First-principles data

With r2SCAN-L, we obtain for fluorite-type CoSi$_{2}$ a volume per atom of 13 Å³/atom. In experiments on it, the volume is 12.87 Å³/atom (diffraction).
Calculations on cubic Co$_{3}$O$_{4}$ with HSEsol yield a volume per atom of 9 Å³/atom. In experiments on it, the volume is 9.43 Å³/atom (296 K, diffraction).
With LAK, we obtain for lacunar spinel GaV$_{4}$Se$_{8}$ (space group F$\bar{4}$3m) a volume per atom of 21 Å³/atom. As measured, GaV4Se8 (F-43m) has a volume of 20.02 Å³/atom (diffraction).
With DFT-PBEsol, we obtain for vacancy-ordered double perovskite Rb$_{2}$TeBr$_{6}$ (space group Fm$\bar{3}$m) a volume per atom of 34 Å³/atom.
Calculations on Cs$_{2}$CuNbSe$_{4}$ (space group Fddd) with PBE0 yield a volume per atom of 35 Å³/atom. In the lab, it shows a volume of 33.39 Å³/atom (293 K, diffraction).
With PBE+U, we obtain for KAg$_{11}$V$_{4}$O$_{16}$ (space group Pbca) a volume per atom of 15 Å³/atom.
Calculations on NaLuS$_{2}$ (space group R$\bar{3}$m) with DFT-PBE yield a volume per atom of 22 Å³/atom. Experiment gives NaLuS2 (R-3m) a volume of 21.69 Å³/atom (300 K, diffraction).
Calculations on cubic BaTiO$_{3}$ (space group Pm$\bar{3}$m) with rVV10 yield a volume per atom of 13 Å³/atom. Experiment gives it a volume of 12.86 Å³/atom (diffraction).
With DFT-PBEsol, we obtain for Mn2SiO4 (space group Pnma) a volume per atom of 11 Å³/atom. In experiments on it, the volume is 11.62 Å³/atom (diffraction).
Calculations on chalcopyrite CuInSe$_{2}$ with PBE0 yield a volume per atom of 25 Å³/atom. In the lab, it shows a volume of 24.26 Å³/atom (diffraction).
With vdW-DF2, we obtain for Ti$_{5}$Ge$_{3}$ (space group P6$_{3}$/mcm) a volume per atom of 17 Å³/atom. Measurements on it find a volume of 16.06 Å³/atom (diffraction).
Calculations on α-Na$_{3}$SbS$_{4}$ with DFT-r2SCAN yield a volume per atom of 23 Å³/atom. When it is measured, the volume is 23.39 Å³/atom (diffraction).
Calculations on rock-salt MgS with rVV10 yield a volume per atom of 18 Å³/atom. When it is measured, the volume is 17.61 Å³/atom (diffraction).
With DFT-HSE06, we obtain for Bi$_{2}$I$_{4}$O$_{13}$ (space group P2$_{1}$2$_{1}$2$_{1}$) a volume per atom of 16 Å³/atom. When Bi2I4O13 (P212121) is measured, the volume is 15.62 Å³/atom (163 K, diffraction).
Calculations on AlSb (space group F-43m) with r2SCAN+D4 yield a volume per atom of 29 Å³/atom. Experimentally, it has a volume of 28.86 Å³/atom (diffraction).
With vdW-DF2, we obtain for YNiGe$_{3}$ (space group Cmmm) a volume per atom of 20 Å³/atom.
With r2SCAN0, we obtain for 2-MnP$_{4}$ a volume per atom of 14 Å³/atom. Experiment gives MnP4 (P-1) a volume of 14.61 Å³/atom (diffraction).
With vdW-DF-cx, we obtain for Tl2Hg3Te4 (space group C2/c) a volume per atom of 31 Å³/atom. As measured, Tl2Hg3Te4 (C2/c) has a volume of 31.42 Å³/atom (293 K, diffraction).
With PET-OMat (a learned potential that was trained on PBE), at its own relaxed structure and not DFT's, we obtain for Ni$_{2}$ZrAl (space group Fm$\bar{3}$m) a volume per atom of 14 Å³/atom.
With r2SCAN+D3, we obtain for hexagonal La$_{2}$O$_{3}$ (space group P$\bar{3}$m1) a volume per atom of 16 Å³/atom. As measured, La2O3 (Ia-3) has a volume of 18.62 Å³/atom (diffraction).
Calculations on beta-UO3 (space group P21) with BLYP (remark: it relaxed far from the starting structure) yield a volume per atom of 17 Å³/atom. Experimentally, UO3 (Pm-3m) has a volume of 17.82 Å³/atom (diffraction).
With DFT-HSE06, we obtain for Ruddlesden–Popper Sr3Ti2O7 (space group I4/mmm) a volume per atom of 13 Å³/atom. In experiments on it, the volume is 12.92 Å³/atom (diffraction).
With rVV10, we obtain for alpha-KHF$_{2}$ (space group I4/mcm) a volume per atom of 13 Å³/atom. In experiments on it, the volume is 13.68 Å³/atom (diffraction).
With optB88-vdW, we obtain for alpha-Ti (space group P63/mmc) a volume per atom of 17 Å³/atom. Experimentally, Ti (P63/mmc) has a volume of 17.66 Å³/atom (diffraction).
With DFT-HSE06, we obtain for B2 IrAl (space group Pm$\bar{3}$m) a volume per atom of 13 Å³/atom.
With DFT-PBE, we obtain for Li2ZrF6 (space group P-31m) a volume per atom of 12 Å³/atom. In the lab, it shows a volume of 11.09 Å³/atom (diffraction).
With SCAN, we obtain for BSb (space group F$\bar{4}$3m) a volume per atom of 18 Å³/atom.
With revPBE, we obtain for Ba2CuTeO6 (space group C2/m, monoclinic) (remark: it relaxed far from the starting structure) a volume per atom of 16 Å³/atom. As measured, Ba2CuTeO6 (I4/m) has a volume of 13.50 Å³/atom (diffraction).
With PBE0, we obtain for NaBa$_{2}$Cu$_{3}$S$_{5}$ (space group C2/m) a volume per atom of 22 Å³/atom. As measured, NaBa2Cu3S5 (C2/m) has a volume of 21.35 Å³/atom (293 K, diffraction).
With SCAN, we obtain for KGaSnSe$_{4}$ (space group I222) a volume per atom of 31 Å³/atom.
With AM05, we obtain for B2 TmAu a volume per atom of 21 Å³/atom. As measured, it has a volume of 21.73 Å³/atom (diffraction).
With DFT-r2SCAN, we obtain for α-NaFeO2-type KBiSe$_{2}$ a volume per atom of 31 Å³/atom. As measured, it has a volume of 30.22 Å³/atom (298 K, diffraction).